Simulation summary

When bulk SiC (3C, F-43m) is measured, the smallest direct gap is 6.0 eV (298 K). According to PBE0@PBE, the (110) surface of 3C-SiC (F-43m) (9.3 Å film, hydrogen-capped) has a calculated minimum direct energy gap of 3.612 eV. In experiments on bulk MgSiP2 (chalcopyrite, I-42d), the band gap is 2.34 eV (UV-vis-NIR transmittance). At the DFT (PBE) level, the (110) surface plane of chalcopyrite MgSiP2 (12.2 Å thick film) shows a calculated minimum direct energy gap of 1.188 eV. In experiments on bulk HfNCl (R-3m), the smallest direct gap is 4.0 eV (powder, optical spectroscopy). According to optB88-vdW, a two-dimensional structure of HfNCl (Pmmn) (1-layer) has a calculated minimum direct energy gap of 2.346 eV. At the r²SCAN+rVV10 level, a sheet of Sb2S2BrI (Pmn21) (2 layers) shows a calculated minimum direct energy gap of 1.933 eV. At the hybrid DFT (HSE06) level, the (010) surface plane of ZrHfO4 (Pc) (10.5 Å thick film) (remark: doubtful: the cells may differ in a second way, such as a distortion that only some of them made, so their differences needn't come from the stated change) shows a calculated minimum direct energy gap of 5.513 eV. At the hybrid DFT (HSE06) level, Zn2CdMgO4 (Amm2) shows a calculated minimum direct energy gap of 2.282 eV. According to r²SCANh, the (010) surface plane of HfSiO4 (Cmmm) (9.8 Å thick film) has a calculated minimum direct energy gap of 2.504 eV. At the HSE06@PBE level, Al2InP2As (P3m1) shows a calculated minimum direct energy gap of 1.883 eV. According to HSE06@PBE, ZrSSe (P3m1) has a calculated minimum direct energy gap of 2.273 eV. At the DFT (PBE) level, the (010) surface plane of PdLi2O2 (Immm) (7.6 Å thick film) shows a calculated minimum direct energy gap of 1.282 eV. According to HSE03, the (010) surface plane of GeSiO4 (Cmmm) (6.1 Å thick film) has a calculated minimum direct energy gap of 4.094 eV. When NbScO4 (P2/c) is measured, the optical gap is 4.8 eV (from a fit with excitons, not a Tauc plot, at room temperature, by diffuse reflectance, on a powder). According to hybrid DFT (HSE06), the (001) surface plane of monoclinic wolframite NbScO4 (5.1 Å thick film) has a calculated minimum direct energy gap of 4.329 eV. At the PBE+D3(BJ) level, Mg2SO (P4/mmm) shows a calculated minimum direct energy gap of 3.075 eV. According to HSEsol, the (11-20) surface plane of PbCdSeTe (P3m1) (6.9 Å thick film) has a calculated minimum direct energy gap of 2.402 eV. At the BLYP level, the (100) surface plane of CSi2 (Imm2) (9.7 Å thick film) shows a calculated minimum direct energy gap of 0.805 eV. At the HSE06@PBE level, the (10-10) surface plane of BaNaP (P-62m) (20.4 Å thick film) shows a calculated minimum direct energy gap of 1.171 eV. According to DFT (PBEsol), the (11-20) surface plane of Ga5PAs2Sb2 (R3m) (4.1 Å thick film) has a calculated minimum direct energy gap of 1.480 eV. At the HSE06@PBE level, a two-dimensional structure of Sn3S5Se (R3) (3 layers thick) shows a calculated minimum direct energy gap of 2.057 eV. At the PBE+D3(BJ) level, the (100) surface plane of Bi2O2S (I4/mmm) (3.8 Å thick film) shows a calculated minimum direct energy gap of 1.731 eV. At the TPSS level, the (110) surface plane of tetragonal InLiO2 (7.7 Å thick film) shows a calculated minimum direct energy gap of 1.676 eV. Experiment gives bulk AlAs (zincblende, F-43m) a smallest direct gap of 3.0 eV. At the HSE06@PBE level, the (10-10) surface of wurtzite AlAs (P63mc) (3.5 Å film) shows a calculated minimum direct energy gap of 3.111 eV. Experimentally, WS2 (P63/mmc) has a smallest direct gap of 1.97 eV (spectroscopic ellipsometry). At the DFT (PBE) level, WS2 (P63/mmc) shows a calculated minimum direct energy gap of 1.889 eV. According to hybrid DFT (HSE06), a two-dimensional structure of SnSb2Te4 (R-3m) (2 layers thick) has a calculated minimum direct energy gap of 0.546 eV. According to DFT (PBEsol), the (110) surface plane of ZrSiO4 (F-43m) (8.8 Å thick film) has a calculated minimum direct energy gap of 1.120 eV. Measurements on MoO3 (orthorhombic alpha-MoO3, Pnma) find a smallest direct gap of 3.2 eV (nanostructure, diffuse reflectance spectroscopy). According to HSE06@PBE, epsilon-MoO3 has a calculated minimum direct energy gap of 4.280 eV. In experiments on GeSe2O6 (P21/c), the band gap is 5.27 eV (powder, optical diffuse reflectance). At the DFT (PBE) level, GeSe2O6 (P21/c) shows a calculated minimum direct energy gap of 3.671 eV. At the PBE0@PBE level, the (100) surface of matlockite-type BaFCl (P4/nmm) (6.5 Å film) shows a calculated minimum direct energy gap of 6.466 eV. Measurements on bulk GeO2 (hexagonal, quartz type, P3121) find a band gap of 6.6 eV. According to HSE06@PBE, the (0001) surface plane of quartz-type GeO2 (5.8 Å thick film) has a calculated minimum direct energy gap of 3.593 eV. As measured, HfSe2 (P-3m1) has a smallest direct gap of 2.02 eV (1T, reflectivity). According to DFT (PBE), CdI2-type HfSe2 has a calculated minimum direct energy gap of 1.361 eV. In the lab, bulk CdSe (P63mc) shows a band gap of 1.7 eV (300 K). At the BLYP+D3(BJ) level, the (11-20) surface of wurtzite CdSe (P63mc) (4.3 Å film) shows a calculated minimum direct energy gap of 2.238 eV. At the PBE+D3(BJ) level, Ga2In2SSe3 (Cm) shows a calculated minimum direct energy gap of 0.563 eV. At the DFT (LDA) level, the (10-10) surface plane of GaAl5N6 (P31m) (14.1 Å thick film) shows a calculated minimum direct energy gap of 3.007 eV.